First-principles data

Boltzmann equation in r2SCAN, with Hf's mass set to 47.9 predicts that HfTiInN (P-3m1) (temperature: 300, mass of: Hf, mass: 47.9) has a r²SCAN BTE mode-averaged phonon linewidth normalized by frequency at 300 K with mass substitution on one element of 0.64 %, a coherence fraction κC/(κP + κC) at 300 K from r2SCAN BTE calculations with one element's mass modified of 0.50 %, a four-phonon scattering fraction for heat-carrying modes at 300 K from the Boltzmann transport equation with r2SCAN and an altered atomic mass for one element of 7.9 % and a phonon MFP at 50% κL accumulation at 300 K from the r2SCAN BTE with the atomic mass of one element modified of 32.1 nm.
HSE predicts that monoclinic SrSn3Se4 (Pm, #6) has a theoretical minimum direct band gap of 0.96 eV and a theoretical band gap with SOC of 0.84 eV.
strained cells' stresses (r2SCAN) gives monoclinic Cu2GeS3 (Cc, #9) a longitudinal modulus CL as entered in AMSET of 131 GPa.
Boltzmann equation in r2SCAN, with Ge's mass set to 47.9 gives orthorhombic TiSn8GeO20 (Cmm2, #35) (temperature: 300, mass of: Ge, mass: 47.9) a coherence fraction κC/(κP + κC) at 300 K from r2SCAN BTE calculations with one element's mass modified of 4.72 %, a four-phonon scattering fraction for heat-carrying modes at 300 K from the Boltzmann transport equation with r2SCAN and an altered atomic mass for one element of 5.2 %, a phonon MFP at 50% κL accumulation at 300 K from the r2SCAN BTE with the atomic mass of one element modified of 64.9 nm, a κph,a (300 K, r2SCAN BTE, modified mass for one atomic species) of 17.05 W m-1 K-1, a b-axis lattice thermal conductivity at 300 K (BTE, r2SCAN) with the atomic mass of one element changed of 15.78 W m-1 K-1 and a κL along c at 300 K (r2SCAN BTE, mass of one atomic species changed) of 19.63 W m-1 K-1.
HSE gives trigonal CoAs2O6 (P-31m, #162) a phonon mean free path at which the normalized cumulative κL reaches 0.5 (BTE with HSE06, T = 300 K) of 41.1 nm, a four-phonon scattering fraction for heat-carrying phonons at 300 K (BTE, HSE06) of 6.1 % and a fraction of bulk lattice thermal conductivity retained at a grain size of 50 nm at 300 K (HSE06) of 50.7 %.
r²SCAN predicts that orthorhombic Mn6FeCo5 (Immm, #71) has a D_calc of 7.94 g/cm^3, a decomposition energy (negative if stable) of 132 meV per atom, a crystal binding energy relative to isolated atoms of 4.06 eV/atom and a density of states at the Fermi energy of 0.56 per eV per atom.
r²SCAN gives Hg3SeS2 (Imm2) a magnetic moment per atom of 0.00 μB per atom.
G0W0@r2SCAN gives Sr2Ca2Sb2O (I4/mmm) (start: r²SCAN, carriers: holes) a single-shot GW effective mass of holes in the lightest direction of 0.28 m_0, a mh* (G0W0, heaviest direction) of 2.07 m_0, an assured G0W0 hole DOS effective mass of 0.51 m_0, a Nv*K* (holes, G_0W_0) of 1.5 and an assured G₀W₀ valence-band complexity factor of 1.5.
r²SCAN gives cubic InNb3N4 (Pm-3m, #221) a solar absorption efficiency of a flat surface of 23 %, a light transmittance τv of a layer of thickness 10 nm under daylight illumination of 55 %, a −Re(ε)/Im(ε) at a wavelength of 633 nm of 2.89, a reflectance at 633 nm of 85 %, an avg. imaginary dielectric constant from band-to-band transitions (800–2500 nm) of 38.2 and a spectrally averaged (700–1350 nm) volume-normalised absorption of a small nanosphere in water of 1.85 μm² per μm³.
r²SCAN predicts that tetragonal Ta3Be2 (P4/mbm, #127) has an enthalpy of formation of -0.20 eV/atom.
Boltzmann equation in r2SCAN+U gives rhombohedral Li4Mn3O8 (R-3m, #166) a coherence fraction κC/κL at 300 K (r2SCAN+U, BTE) of 4.59 % and a mean relative phonon linewidth at 300 K (BTE, r2SCAN+U) of 2.42 %.
r²SCAN gives rhombohedral Sr3Lu4O9 (R3, #146) a κL along the highest-κ direction at 300 K (r2SCAN, BTE) of 4.26 W m-1 K-1.
r²SCAN predicts that rhombohedral MnCo (R-3m, #166) has a bulk modulus of 131 GPa.
strained cells' stresses (r2SCAN+U) predicts that trigonal NaNiIO6 (P312, #149) has a longitudinal modulus CL as entered in AMSET of 124 GPa.
r2SCAN+U predicts that CoSO4 (Cmcm) has a V/N of 11.2 Å³ per atom. In the lab, CoSO4 (Pnma) shows a volume of 11.45 Å³/atom (diffraction).
Boltzmann equation in the hybrid HSE06 gives trigonal BaNi2F6 (P-31m, #162) (temperature: 300) (remark: without scattering by spins) a mean phonon thermal conductivity at 300 K from Boltzmann transport with the HSE06 hybrid functional of 3.17 W m-1 K-1, a LTC in the most thermally resistive direction at 300 K from the phonon Boltzmann equation at the HSE06 level of 2.73 W m-1 K-1 and a HSE06 Boltzmann-transport lattice thermal conductivity anisotropy (highest/lowest direction) at 300 K of 1.24.